First-principles data

compound, symmetry, system, theory, result, lab value
Sn3O4, P21/c, -, HSE06 hybrid DFT, computed least direct gap 2.76 eV; computed band gap with spin-orbit coupling 2.48 eV, "Sn3O4 (P21/c): band gap = 2.46 eV (powder, nanostructure, UV-vis diffuse reflectance)"
monoclinic LiBa2ReN4, P21/m, -, r2SCAN meta-GGA, formation energy -1.00 eV per atom, -
B20 CoSi, P213, "(201) surface, no spin", DFT (PBEsol), work function 4.93 eV, CoSi (P213): work function = 4.87 eV (polycrystal)
Mg2NiIrO6, R3, -, r²SCAN+U, magnetic moment 0.10 μB per atom, -
orthorhombic Li4GeO4, Cmcm, -, HSE06 hybrid DFT, computed least direct gap 6.19 eV; computed band gap with spin-orbit coupling 6.19 eV, -
Ca8Ta11SbO38, P2, (100) surface, r2SCAN meta-GGA, surface energy 1.05 J/m², -
orthorhombic SrSnO2, Pmmn, "(100) surface, atoms: as cut", r²SCAN+rVV10, semilocal ionisation energy 4.57 eV; semilocal electron affinity 3.24 eV, -
orthorhombic LiWO2(AsO4), Pna21, -, r2SCAN meta-GGA, volume 11.4 Å³ per atom, -